Within r2SCAN+rVV10, rhombohedral TlNa2KCl6 [R3, #146] is found to have an average volume per atom of 27.0 A^3/atom. CaLa3Rh4O12 [Pm] was studied in r²SCAN, where its average volume per atom equals 12.2 A^3/atom. Within r2SCAN+rVV10, SrSn2Te3 [P-3m1] is found to have an average volume per atom of 33.9 A^3/atom. Within r²SCAN, monoclinic NbGaPbO5 [C2/c, #15] is found to have an average volume per atom of 13.9 A^3/atom. monoclinic ThLiBr4 [P2/m, #10] was studied in r2SCAN+rVV10, where its average volume per atom equals 29.8 A^3/atom. rhombohedral Ru3PuBa4O12 [R-3m, #166] was studied in r2SCAN+U, where its average volume per atom equals 14.6 A^3/atom. Within r²SCAN, tetragonal Ga8Mn4La [I4/mmm, #139] is found to have an average volume per atom of 16.6 A^3/atom. KCoMoS3 [P21/m] was studied in r²SCAN, where its average volume per atom equals 20.7 A^3/atom. monoclinic OsC3O3I2 [C2/m, #12] was studied in r2SCAN+rVV10, where its average volume per atom equals 21.4 A^3/atom. Within r²SCAN, trigonal FeWP8 [P-31c, #163] is found to have an average volume per atom of 14.4 A^3/atom. Within r²SCAN, tetragonal ZrTl2F6 [P42/mnm, #136] is found to have an average volume per atom of 21.4 A^3/atom. tetragonal Au4Sr5Ge [P4/mmm, #123] was studied in r²SCAN, where its average volume per atom equals 27.8 A^3/atom. cubic Ca4As2Se [Fd-3m, #227] was studied in r2SCAN+rVV10, where its average volume per atom equals 32.4 A^3/atom. Within r²SCAN, orthorhombic Al4Au3Np2Si2 [Cmmm, #65] is found to have an average volume per atom of 19.5 A^3/atom. monoclinic PdCoY3 [P21/m, #11] was studied in r²SCAN, where its average volume per atom equals 24.1 A^3/atom. cubic Mg23Ce6P [Fm-3m, #225] was studied in r²SCAN, where its average volume per atom equals 25.6 A^3/atom. As measured, it has a volume of 25.68 Å³/atom (298 K, diffraction). Sr2Au2AsP [P-6m2] was studied in r²SCAN, where its average volume per atom equals 24.0 A^3/atom. monoclinic Zn4Au3Cu2 [C2/m, #12] was studied in r²SCAN, where its average volume per atom equals 14.5 A^3/atom. BaCaRu2O8 [R-3] was studied in r²SCAN, where its average volume per atom equals 15.4 A^3/atom. zinc-blende LaN was studied in r²SCAN, where its average volume per atom equals 22.0 A^3/atom. Experimentally, LaN (Fm-3m) has a volume of 18.62 Å³/atom (diffraction). Within r2SCAN+rVV10, Ba6PN2F3 [C2/m] is found to have an average volume per atom of 24.5 A^3/atom. Within r²SCAN, monoclinic Rh3BaP2 [C2/m, #12] is found to have an average volume per atom of 18.7 A^3/atom. monoclinic NbCs2SeS2 [C2/m, #12] was studied in r2SCAN+rVV10, where its average volume per atom equals 36.1 A^3/atom. Within r²SCAN, HfAgAuZn [F-43m] is found to have an average volume per atom of 17.2 A^3/atom.